{"compound": "rutile FeF2", "space_group": "P4_2/mnm", "method": "PBEsol", "a [Å]": 4.650, "unit-cell edge length c [Å]": 3.321, "lab value": "a = 4.69, c = 3.31 Å (rutile)"}
{"compound": "NaCl-type SnS", "method": "PBEsol", "a [Å]": 5.742, "lab value": "a = 5.8 Å (diffraction)"}
{"compound": "ScInO3", "space_group": "R32", "system": "Ge substituting for In, 1 in 8", "method": "PBE", "a [Å]": 5.435, "unit-cell edge length c [Å]": 14.64, "average bond length at the dopant site (6 nearest neighbors) [Å]": 2.182, "lattice volume change on a per-atom basis [%]": -0.528}
{"compound": "Hf2NbMoN4", "space_group": "P-6m2", "method": "PBEsol", "a [Å]": 2.999, "unit-cell edge length c [Å]": 10.98}